MgCo (Fd-3m): theory against experiment

Volume: calculated: DFT-r2SCAN 15.24 Å³/atom | experiment: 15.57 Å³/atom (diffraction)
Lattice constant a: calculated: DFT-r2SCAN 11.35 Å; DFT-PBEsol 11.2 Å | experiment: 11.434 Å (diffraction)